DFT results

When Al2In2P3N [Pmm2, #25] is calculated with GGA-PBEsol (remark: without LO-TO splitting), the maximum zone-center phonon frequency (no LO-TO splitting) is 471 1/cm.
We ran GGA-PBEsol on ordered In1.5Al0.5S3 [R3, #146] (remark: without LO-TO splitting) and found that its maximum zone-center phonon frequency (no LO-TO splitting) is 353 1/cm.
We ran r²SCAN on WC-type NbN (strained +1.5% in shear between [11-20] and [1-100]) (remark: without LO-TO splitting) and found that its maximum zone-center phonon frequency (no LO-TO splitting) is 534 1/cm.
We ran GGA-PBEsol on Al2Ga2ScN5 [R3m, #160] (+1% equibiaxial strain in (0001), other strain components zero) (remark: without LO-TO splitting) and found that its maximum zone-center phonon frequency (no LO-TO splitting) is 768 1/cm.
We ran GGA-PBEsol on Al2Ga2P3As [P3m1, #156] (remark: without LO-TO splitting) and found that its maximum zone-center phonon frequency (no LO-TO splitting) is 441 1/cm.
When InAgCl4 [I-4, #82] (at a pressure of 6 GPa) is calculated with r²SCAN (remark: without LO-TO splitting), the maximum zone-center phonon frequency (no LO-TO splitting) is 339 1/cm.
When RhNiScSi2 [I-4m2, #119] is calculated with HSE06 (remark: without LO-TO splitting), the maximum zone-center phonon frequency (no LO-TO splitting) is 517 1/cm.
When Sn3CuBa [I4mm, #107] is calculated with GGA-PBEsol (remark: without LO-TO splitting), the maximum zone-center phonon frequency (no LO-TO splitting) is 179 1/cm.
We ran GGA-PBEsol on AlB2P2As [I-4m2] (+3% biaxial strain in the (100) plane) (remark: without LO-TO splitting) and found that its maximum zone-center phonon frequency (no LO-TO splitting) is 663 1/cm.
When Y2La3Mg [P4/mmm, #123] is calculated with GGA-PBEsol (remark: without LO-TO splitting), the maximum zone-center phonon frequency (no LO-TO splitting) is 198 1/cm.
We ran PET-MAD-S 1.6 (machine-learned potential) on L12 TiAl3 [Pm-3m] (-0.5% biaxial strain in the (001) plane) (remark: without LO-TO splitting) and found that its maximum zone-center phonon frequency (no LO-TO splitting) is 369 1/cm.
We ran r²SCAN on rhombohedral TiBaO3 (-1.6% axial strain in the [1-100] direction) (remark: without LO-TO splitting) and found that its maximum zone-center phonon frequency (no LO-TO splitting) is 530 1/cm. When unstrained TiBaO3 (R3m) is measured, the highest zone-centre phonon is 522 cm⁻¹ (single crystal, Raman scattering).